According to DFT (LDA), RhNi2Al3 (P-3m1) has a calculated energy gap of 0.00 eV.
According to HISS, Pt3Te2 (R32) has a calculated energy gap of 0.00 eV.
According to r2SCAN+D4, Bi₂AuGa (R3m) (at 6 GPa) has an atomic volume of 28.2 Å^3/atom.
At the PET-OMAD-S (machine-learned potential) level, BiIn₂SbSe₄ (P2/m) (remark: without LO-TO splitting) shows an ω_max(Γ) of 149 cm-1.
According to DFT-HSE06, TiZrSi₂ (Pmn2₁) has a density of electronic states g(E) within roughly 0.2 eV on either side of the Fermi level of 0.189 states/eV per atom.
At the DFT-PBEsol level, Os₂Ca₂SiGeC (Cm) shows an atomic volume of 17.4 Å^3/atom.
According to DFT-PBEsol, strontium (Im3̄m) has an atomic volume of 50.9 Å^3/atom. When Sr (Fm-3m) is measured, the volume is 56.32 Å³/atom (diffraction).
At the rigid-ion Morse (force field) level, Sn₃SiO₈ (R3̄) shows a single-crystal elastic constant C44 of 100.6 GPa, a Poisson's ratio from the Hill-averaged bulk and shear moduli of 0.304, a polycrystalline P-wave velocity of 7.593 km s⁻¹, a polycrystalline transverse sound velocity of 4.027 km s⁻¹ and an elastic-constant Debye temperature TD of 616.2 K.
At the PET-OMat-S (machine-learned potential) level, h-magnesia (at 2 GPa) shows a mean phonon thermal conductivity κph at a temperature of 300 K of 74.38 W/m·K, a phonon thermal conductivity perpendicular to the c-axis at 300 K of 53.27 W/m·K, a lattice contribution to the c-axis thermal conductivity at 300 K of 116.6 W/m·K and a lattice thermal conductivity (κxx + κyy + κzz)/3 at 300 K with one isotope per element of 80.23 W/m·K. Experiment gives MgO (Fm-3m) at ambient pressure a thermal conductivity of 37.7 W/(m K) (298 K). Experiment gives MgO (cubic, Fm-3m) at ambient pressure a thermal conductivity of 37.7 W/(m K) (311 K).
According to DFT-HSE06, Mo₂SrBaO₈ (Pm) ((100) in-plane biaxial strain of -0.8%) has a unit-cell edge length a of 4.650 angstrom, a lattice parameter b of 5.808 angstrom, a c of 7.437 angstrom, a ρ of 4.521 g/cm^3, an avg. NN distance rNN of 1.878 angstrom and a minimum first-shell distance around Mo of 1.734 angstrom.
According to DFT (LDA), CuKCs₄O₂Te (P4/mmm) has an electron effective mass of 0.40 m0.
According to DFT (LDA), MnZr₃O (Pm3̄m) (-3% strain applied along the [110] axis) has a density of electronic states g(E) within roughly 0.2 eV on either side of the Fermi level of 0.925 states/eV per atom, a spin polarization P close to the Fermi level of -13.72 % and a maximum site-projected spin moment of 3.121 Bohr magnetons.
At the TASK level, Sc3CoAu2 (P4/mmm) shows a density of electronic states g(E) within roughly 0.2 eV on either side of the Fermi level of 0.504 states/eV per atom, a spin polarization P close to the Fermi level of 18.11 % and a maximum site-projected spin moment of 1.352 Bohr magnetons.
According to r2SCAN+D4, LiH (R3m) (-4.5% biaxial strain in the (0001) plane, other dimensions held) has a strain energy Es of 12.79 meV/atom and an avg. in-plane stress (+ = tension) of -6.158 GPa.
According to DFT (LDA), PbSn₃Si₂ (Imm2) has a lowest Γ-point phonon frequency excluding acoustic modes (imaginary reported as negative) of 39.89 cm-1.
According to r2SCAN0+SOC, Ga₂Tl₂SSe₃ (R3m) has a calculated minimum direct band gap of 1.389 eV.